Calculated properties

formula & symmetry & system & functional & remark & result & experiment \\
\hline
niobium arsenide & Pmmn & - & DFT-r2SCAN & - & E_f -0.76 eV per atom & - \\
calcium rhodium zinc phosphide CaRh₂ZnP & P4/nmm & (112) surface & DFT-r2SCAN & - & work function Φ 3.94 eV & - \\
Ca8Pa7TeF48 & Fm-3m & (100) surface & DFT-PBEsol & may be polar & γ_surf 0.25 J m-2 & - \\
Pd2P & Pa-3 & - & DFT-r2SCAN & - & magnetic moment per atom 0.00 μB/atom & - \\
CaMgTe2 & R-3m & - & DFT-r2SCAN & - & G-modulus 27 GPa; Young's modulus E 68 GPa & - \\
Ge2SiO6 & Ibam & (110) surface & DFT-r2SCAN & - & γ_surf 0.96 J m-2 & - \\
calcium bismuth vanadium oxide CaBi₇V₈O₃₂ & P1 & - & DFT-HSE06 & - & calculated E_g (with SOC) 0.98 eV & - \\
palladium titanium telluride PdTi₄Te₈ & P-3m1 & - & DFT-r2SCAN & the magnetic order is undecided & energetic preference for ferromagnetism over the lowest-lying alternative ordering -4 meV per magnetic atom & - \\
BaAl₃O(BO₃)₃ & P2₁3 & - & DFT-r2SCAN & - & calculated band-gap energy 5.40 eV & - \\
Ti₂BN & I4₁/amd & - & DFT-r2SCAN & - & ρ_calc 4.96 g cm⁻³; energy above the lowest-energy combination of other phases 30 meV/atom; cohesive energy 6.52 eV per atom; N(E_F) 0.48 per eV per atom & - \\
Dy2O3 & R-3m & - & DFT-r2SCAN & - & G-modulus 44 GPa; Young's modulus E 120 GPa & Dy2O3 (Ia-3): Young's modulus 169.1 GPa (polycrystal, sonic resonance); Dy2O3 (Mn2O3 type, Ia-3): shear modulus 64.4 GPa (polycrystal, 298 K, resonance) \\
Be₂GaSi₂N₅ & Cc & - & LAK & - & mean atomic volume 9.0 Å³/atom & - \\
strontium magnesium telluride Sr₄MgTe₅ & R-3m & - & r²SCAN+rVV10 & - & calculated lowest direct bandgap 2.69 eV & - \\
intermetallic Ti₃Re₂In₂ & I4/mmm & (001) surface & DFT-r2SCAN & - & γ_surf 0.30 J m-2 & - \\
zirconium iridium silicide ZrIrSi & Pnma & - & DFT-r2SCAN & - & E_f -1.20 eV per atom & - \\
GeSi & P-3m1 & (01-12) surface & DFT-r2SCAN & - & γ_surf 1.30 J m-2 & - \\